Computed values

Formula, Symmetry, Case, Method, Calculated band gap [eV], experiment
tetragonal In1 N4 Sc3, "I4/mmm, #139", at 3 GPa, evGW@r2SCAN, 1.93, -
trigonal Ba1 Ca2 O2 Sr1 Te2, "P3m1, #156", -, DFT (PBEsol), 1.77, -
Fe2Co, I4/mmm, at 16 GPa, HISS, 0.00, -
hexagonal C1 N2 O2 Y2, "P6₃/mmc, #194", "ε = +2.25% along [0001], all other strain components zero", DD-r2SCANH, 6.23, -
orthorhombic Al1 Mg1 O4 Sc1, "Imma, #74", -, evGW0@r2SCAN, 7.30, -
Mg4ZnO5, I4/m, -, hybrid DFT (HSE06), 5.20, -
triclinic B3 K1 S5, "P1, #1", [010] axis strained uniaxially by -1.2%, BEEF-vdW, 2.66, -
tetragonal Au1 Nb3, "P4/mmm, #123", -, hybrid DFT (HSE06), 0.00, "Au1 Nb3 (Pm-3n): band gap 0 eV (a metal, no gap)"
trigonal Ba1 Ir1 O6 Si1, "P312, #149", -, LDA+U, 0.00, -
Na2RhO2F, P-3m1, -, DFT (PBEsol), 1.37, -
tetragonal lithium aluminum disulfide (LiAlS₂), "I4̄2d, #122", -, MS2, 4.06, -
MgZn4Se4Te, Imm2, -, evGW0@r2SCAN, 2.56, -
Cu3VS3Se, R3m, "+1.5% uniaxial strain along [11-20], other dimensions held", B3LYP, 2.22, -
TaNb4, P-1, -, BEEF-vdW, 0.00, -
orthorhombic Nb1 Ti3, "Amm2, #38", -, DFT (r2SCAN), 0.00, "Nb1 Ti3 (phase not stated): band gap 0 eV (a metal, no gap)"
tetragonal Cd1 In2 P4 Si1, "I4̄2m, #121", -, hybrid DFT (HSE06), 2.07, -